First-principles data

Task: estimate the PET-MAD-S 1.6 (machine-learned potential) result for Hg2Cd3S2Te3 in No. 44 (remark: without LO-TO splitting).
Answer: highest-frequency Γ mode without LO–TO splitting 240 1/cm

Task: estimate the r²SCAN result for stannite-type Cu2CdSnTe4 (uniaxial strain ε = +2.25% along [100]).
Answer: strain-induced change in total energy 1.715 meV atom⁻¹ and axial stress under uniaxial loading (tensile positive) 0.827 GPa

Measurements on unstrained ZrSi (Cmcm) find a volume of 17.49 Å³/atom (diffraction).
Task: estimate the HSE result for β-ZrSi in No. 63 (+1% biaxial strain parallel to (010)).
Answer: cell volume per atom 17.7 A^3/atom

Q: What does HSE give for PbCd3S4 in No. 8 (+3% biaxial strain parallel to (100)) (remark: without LO-TO splitting)?
A: The highest-frequency Γ mode without LO–TO splitting is 291 1/cm.

Q: What does GGA-PBEsol give for TiZrGe2As2 in No. 99?
A: The bulk modulus B0 is 123 GPa.

Q: What does r²SCAN+SOC give for AuCu5Sn2 in No. 139?
A: The cell volume per atom is 14.9 A^3/atom.

Task: estimate the optB88-vdW result for ZrSe2Cl2 in No. 2 (remark: doubtful: it includes the strain energy of another functional's geometry).
Answer: ΔHf -1.48 eV atom⁻¹

When PbSe (Fm-3m) is measured, the bulk modulus is 54 GPa (clausthalite).
Q: What does PET-OMAD-S (machine-learned potential) give for rock-salt PbSe in Fm-3m?
A: The bulk modulus B0 is 48 GPa.

Task: estimate the PET-OMat-S (machine-learned potential) result for MnCoF6 in R-3 (remark: not the ground state).
Answer: Hill shear modulus 31.28 GPa, Hill-averaged Young's modulus 69.37 GPa, elastic stiffness c11 57.18 GPa, elastic stiffness c12 -4.65 GPa, elastic stiffness c13 24.92 GPa and elastic stiffness c33 91.24 GPa

Task: estimate the GGA-PBEsol result for ZrAg5O3 in P31m (remark: without LO-TO splitting).
Answer: highest-frequency Γ mode without LO–TO splitting 664 1/cm

Q: What does MS1 give for In4GeSb2Se in No. 121?
A: The ΔHf is -0.16 eV atom⁻¹.

Q: What does PET-OMat-S (machine-learned potential) give for NaBaAgSnS4 in No. 82 (at 1 gigapascals)?
A: The cell volume per atom is 25.8 A^3/atom.

Task: estimate the OFR2 result for Zr8AgAuIn2 in No. 12.
Answer: calculated bandgap 0.00 eV

Q: What does PET-OMat-S (machine-learned potential) give for Ni2Ge in No. 194 (-2% biaxial strain parallel to (0001))?
A: The strain-induced change in total energy is 12.12 meV atom⁻¹ and the mean in-plane stress σ∥ (positive = tensile) is -8.417 GPa.

Q: What does r²SCAN give for Mg2SiSeS3 in P1 (remark: without LO-TO splitting)?
A: The highest-frequency Γ mode without LO–TO splitting is 519 1/cm.

Q: What does SevenNet-0 (machine-learned potential) give for Cd5ZnS4Se2 in No. 25?
A: The ΔHf is -0.65 eV atom⁻¹.

Q: What does revTPSS give for Cd5S2Se2Te in No. 160 (remark: doubtful: it includes the strain energy of another functional's geometry)?
A: The ΔHf is -0.44 eV atom⁻¹.

Task: estimate the HLE17 result for Mg2AgGaSe4 in No. 121 (strained +1.12% in shear between [100] and [001]).
Answer: calculated direct band gap 2.310 eV

Q: What does MVS give for BaCrF6 in No. 166 (-0.5% biaxial strain parallel to (0001))?
A: The magnetic moment is 0.25 μB per atom.

Q: What does PET-OMAD-S (machine-learned potential) give for Ba2SnS3 in C2/c?
A: The highest Γ-point phonon frequency of the simulation cell is 223.4 1/cm.

Q: What does r²SCAN+SOC give for YAuOSe in No. 67?
A: The hole effective mass mh* harmonically averaged over directions is 0.286 m₀.

Q: What does HSE03 give for Cr4Pd in Fmmm?
A: The cell volume per atom is 12.0 A^3/atom.

Q: What does SevenNet-0 (machine-learned potential) give for Al3SbS4Se2 in No. 8?
A: The ΔHf is -0.79 eV atom⁻¹.

Q: What does GGA-PBEsol give for HfTi4Mn in No. 12?
A: The lowest zone-centre optic mode frequency (negative when imaginary) is 110.8 1/cm.